Simulation summary

When tetragonal PbVO3 (in the ferromagnetic phase) is calculated with DFT-LDA, the net magnetic moment is 0.20 μB per atom. We ran DFT (PBEsol) on Co2AgCu2 [No. 12] (uniaxial [001] strain of +2%, laterally clamped) and found that its net magnetic moment is 0.66 μB per atom. When V3Sn2O9 [No. 9] is calculated with DFT (r2SCAN), the net magnetic moment is 0.07 μB per atom. We ran PBE+U on GdTi3F15 [No. 160] and found that its net magnetic moment is 0.37 μB per atom. When AuFeOTe [No. 67] (under biaxial strain of -0.75% in the (001) plane) is calculated with DFT (PBE), the net magnetic moment is 0.00 μB per atom. We ran DFT (PBE) on FeMn [No. 221] (at a pressure of 10 GPa) and found that its net magnetic moment is 1.52 μB per atom. We ran hybrid DFT (HSE06) on a sheet of CrPS4 (isotropic in-plane strain of +1%) and found that its net magnetic moment is 0.50 μB per atom. We ran DFT (PBEsol) on CoZnO2 [No. 8] and found that its net magnetic moment is 0.75 μB per atom. When CoAg [No. 187] is calculated with RPBE, the net magnetic moment is 0.92 μB per atom. When RbMnPtF5 [Imma] is calculated with PBE+U, the net magnetic moment is 0.00 μB per atom. When HfFe6Si6 [No. 191] is calculated with DFT (PBE) (remark: not the ground state), the net magnetic moment is 0.57 μB per atom. When bcc Co is calculated with DFT (r2SCAN), the net magnetic moment is 1.91 μB per atom. In the lab, it shows a saturation moment per atom of 1.41 μB (bcc). We ran hybrid DFT (HSE06) on BiFe2AlO6 [No. 146] (shear strain of +3.6% between the [1-100] and [0001] directions) and found that its net magnetic moment is 0.00 μB per atom. When LiSr2CoN2 [P42/mnm] (spins alternating (001) planes) is calculated with DFT (PBE), the net magnetic moment is 0.00 μB per atom. When MoFeSn [No. 194] (under biaxial strain of -3% in the (0001) plane) is calculated with SCAN, the net magnetic moment is 0.00 μB per atom. We ran DFT (PBE) on PdCo3 [Cmmm] and found that its net magnetic moment is 1.37 μB per atom. We ran DFT (PBE) on Mn6Pt5Co [No. 47] and found that its net magnetic moment is 2.20 μB per atom. We ran DFT (PBEsol) on stannite Cu2MnSnS4 [No. 121] (under biaxial strain of +1.5% in the (100) plane) and found that its net magnetic moment is 0.61 μB per atom. Experimentally, unstrained Cu2MnSnS4 (I-42m) has a saturation moment per atom of 0.5875 μB (in a saturating field, 1.4 K, vibrating-sample magnetometry). We ran DFT (r2SCAN) on RbFeV2O7 [No. 13] and found that its net magnetic moment is 0.00 μB per atom. When La2NiVO6 [No. 123] is calculated with WC (remark: doubtful), the net magnetic moment is 0.14 μB per atom. When ZrCrN2 [P-6] is calculated with DFT (PBEsol) (remark: doubtful), the net magnetic moment is 0.10 μB per atom. When PdNi3 [No. 225] (at a pressure of 12 GPa) is calculated with DFT (PBE), the net magnetic moment is 0.49 μB per atom. In experiments on Ni0.75Pd0.25 (alloy, Fm-3m) at ambient pressure, the saturation moment per atom is 0.59 μB. When ordered Zr0.75Ti0.25Fe2 [No. 160] is calculated with DFT (PBE), the net magnetic moment is 1.01 μB per atom. We ran optB88-vdW on ThCo3 [No. 166] (under biaxial strain of +1% in the (0001) plane) and found that its net magnetic moment is 0.11 μB per atom. We ran DFT (r2SCAN) on Gd3CeO4 [Amm2] (at 15 GPa) and found that its net magnetic moment is 3.17 μB per atom. We ran DFT (r2SCAN) on Ag2CuTi [No. 123] (at a pressure of 16 GPa) and found that its net magnetic moment is 0.53 μB per atom. When MnHfO3 [No. 148] is calculated with PBE+U, the net magnetic moment is 0.00 μB per atom. We ran DFT (PBE) on Ba2RuPbO6 [No. 123] (uniaxial [100] strain of +3.6%, laterally clamped) and found that its net magnetic moment is 0.28 μB per atom. We ran DFT-LDA on VTaO4 [No. 65] (under biaxial strain of +1% in the (100) plane) and found that its net magnetic moment is 0.33 μB per atom. When LiMnAsO4 [No. 62] is calculated with hybrid DFT (HSE06) (remark: not the ground state), the net magnetic moment is 0.71 μB per atom. We ran DFT-LDA on NiCu2Li [No. 123] (fixed NiCu2Zn cell) and found that its net magnetic moment is 0.00 μB per atom. We ran DFT-LDA on MnCoNi [P3m1] and found that its net magnetic moment is 1.15 μB per atom.